Benchmark for CeCu5Au (Pnma)

Volume: calculated: r2SCAN 15.2 Å³/atom | measured: 15.53 Å³/atom (diffraction)